First-principles data

## TiWC2 [R-3m]
PBEsol results
bulk modulus: 329 GPa

## SiP [R-3c]
r²SCAN+rVV10 results
density: 2.30 g/cm³
energy above competing phases: 14 meV/atom
cohesive energy: 4.34 eV/atom
experimental value: SiP (Cmc21): density 2.4 g/cm³ (powder)

## CaY6O6N2 [Fm-3m]
r2SCAN results
shear modulus: 99 GPa
Young's modulus: 244 GPa

## LiMg2BTe4 [I-42m]
B3LYP, of the electrons alone, at long wavelengths results
birefringence: 0.049
refractive index: 2.351

## Nb3Ga2 [P4/mbm]
PBEsol results
resistivity at 300 K of a square wire 8 nm wide: 23.1 μΩ cm

## ZrPd2Be3 [P6/mmm]
r²SCAN+rVV10 results
net moment: 0.0 μB/atom

## LuScBr4Cl2 [C2/m]
r²SCAN+rVV10 results
energy of formation: -2.2 eV/atom

## Ra3PbO [R-3], (10-14) face
r2SCAN results
work function: 2.1 eV

## lonsdaleite Si
r2SCAN results
volume: 20 Å³/atom
experimental value: Si (Fd-3m): volume 20.02 Å³/atom (diffraction)

## BaNb2O6 [Pbam]
r²SCAN with the gap of HSE06, with independent particles results
highest principal refractive index at 450 nm: 2.37

## Dy2PbN [P63/mmc], (10-12) surface
r2SCAN results
work function: 3.1 eV

## TiOsIrAl [F-43m]
r2SCAN results
energy of formation: -1.0 eV/atom

## osarsite (OsAsS)
r²SCAN+rVV10 results
lattice thermal conductivity along a at 300 K by the Boltzmann equation in r2SCAN: 30.84 W/(m K)
lattice thermal conductivity along b at 300 K by the Boltzmann equation in r2SCAN: 33.01 W/(m K)
lattice thermal conductivity along c at 300 K by the Boltzmann equation in r2SCAN: 35.66 W/(m K)
free path beyond which half of the heat is carried at 300 K by the Boltzmann equation in r2SCAN: 159.3 nm
mean lattice thermal conductivity with one isotope of each element at 300 K by the Boltzmann equation in r2SCAN: 33.51 W/(m K)
share of the heat-carrying phonons' scattering that is by four-phonon collisions at 300 K by the Boltzmann equation in r2SCAN: 1.6 %

## Rb2MgGeTe4 [C2/c]
r²SCAN+rVV10 results
volume: 39 Å³/atom

## NaTaO2 [R3m]
r2SCAN results
net moment: 0.0 μB/atom

## Ga2AlP3 [P63mc]
r2SCAN results
density: 3.52 g/cm³
energy above competing phases: 4 meV/atom
cohesive energy: 3.83 eV/atom